Q: What does r2SCAN meta-GGA give for Mg2BiSb3O12 (Cmm2)?
A: The volume is 11.6 Å³ per atom.

Task: estimate the mBJ result for YScGa2O6 (R3).
Answer: calculated smallest direct gap 5.677 eV

Task: estimate the DFT (PBE) result for the Pd-Cu-Sn compound Pd3CuSn2 (Immm).
Answer: volume 17.9 Å³ per atom

Task: estimate the DFT (PBEsol) result for lead tin hafnium oxide (Pb2SnHfO6) (P4/mmm).
Answer: volume 13.9 Å³ per atom

Task: estimate the SCAN result for ordered PbS0.75Se0.125Te0.125 (R-3m) ([0001] axis strained uniaxially by -1%).
Answer: energy relative to the unstrained cell 0.446 meV/atom and uniaxial stress, positive in tension -0.511 GPa

Task: estimate the SevenNet-0+D3(BJ) (machine-learned potential) result for yttrium niobium oxide (YNbO4) (P-4m2).
Answer: lowest optical phonon at the zone centre (negative if imaginary) -108.7 cm⁻¹

Q: What does DFT (PBE) give for Ta (Im-3m)?
A: The volume is 18.3 Å³ per atom.
When it is measured, the volume is 18.01 Å³/atom (diffraction).

Task: estimate the DFT (PBEsol) result for Cd3ZnSe4 (P21) (+1% uniaxial strain along [001]).
Answer: calculated band gap 0.65 eV

Q: What does WC give for lead magnesium selenide (PbMgSe2) (P3m1)?
A: The calculated smallest direct gap is 1.525 eV.

Q: What does r2SCAN meta-GGA give for InGaO3 (R3c) (+1.6% biaxial strain in the (11-20) plane)?
A: The energy relative to the unstrained cell is 4.802 meV/atom and the mean in-plane stress, positive in tension is 4.416 GPa.

Q: What does DFT (PBE) give for Cd2SSe (P3m1) (+1.5% uniaxial strain along [0001], other dimensions held)?
A: The lowest optical phonon at the zone centre (negative if imaginary) is 37.68 cm⁻¹.

Task: estimate the GFN1-xTB (tight binding) result for niobium ruthenium oxide (NbRu3O8) (R-3) ([1-100] axis strained uniaxially by -2.4%).
Answer: volume 9.8 Å³ per atom

Q: What does DFT (PBE) give for the Ni-Co-Pd compound Ni2CoPd (P-6m2)?
A: The resistivity times mean free path, ρλ (mean over directions) is 6.372 10⁻¹⁶ Ω m², the resistivity times mean free path, ρλ (in the basal plane) is 5.301 10⁻¹⁶ Ω m² and the resistivity times mean free path, ρλ (along c) is 10.69 10⁻¹⁶ Ω m².

Task: estimate the MACE-MPA-0+D3(BJ) (machine-learned potential) result for yttrium indium aluminum oxide (YIn2AlO6) (R3) ([0001] axis strained uniaxially by +0.8%).
Answer: energy relative to the unstrained cell 0.464 meV/atom and uniaxial stress, positive in tension 1.527 GPa

Task: estimate the PET-OMat-S (machine-learned potential) result for bismuth iron oxide (BiFeO3) (C2/m) (remark: not the ground state).
Answer: volume 12.7 Å³ per atom
Measurements on BiFeO3 (R3c) find a volume of 12.46 Å³/atom (298 K, diffraction).

Q: What does PBE+D3(BJ) give for titanium tin selenide (TiSnSe4) (P3m1) ([0001] axis strained uniaxially by +2.25%) (remark: without LO-TO splitting)?
A: The highest zone-center phonon is 271 cm⁻¹.

Task: estimate the PBE+U result for LiNiVO4 (Cmcm).
Answer: magnetic moment 0.29 μB per atom

Q: What does PBE0@PBE give for a freestanding sheet of In3Al2GaSe4Te2 (+3% uniaxial strain along the shortest lattice vector)?
A: The electron affinity is 3.55 eV.

Q: What does PBE+D3 give for HgMg3S3Te (Cm)?
A: The formation energy is -1.08 eV per atom.

Q: What does DFT (PBE) give for a sheet of VSnSe4 (+0.75% biaxial strain in its plane)?
A: The mean distance to the nearest neighbour is 2.563 Å, the height between the outermost atoms is 3.108 Å, the shortest distance from Se to its first shell of neighbours is 2.511 Å and the longest distance from Se to its first shell of neighbours is 2.762 Å.

Q: What does HSEsol give for spinel CoCr2O4 (Fd-3m)?
A: The magnetic moment is 0.43 μB per atom.
When it is measured, the saturation moment per atom is 0.0257 μB (spinel).

Task: estimate the DFT (PBEsol) result for KEuAu2As2 (P-3m1).
Answer: volume 24.7 Å³ per atom

Q: What does PET-OMat-S (machine-learned potential) give for B1 ScN ((001)-plane biaxial strain: -3%)?
A: The volume is 11.0 Å³ per atom.
As measured, unstrained ScN (Fm-3m) has a volume of 10.94 Å³/atom (diffraction).

Q: What does r2SCAN meta-GGA give for the Mo-Co compound MoCo2 (P6_3/mmc) (remark: doubtful: it includes the strain energy of another functional's geometry)?
A: The formation energy is 0.19 eV per atom.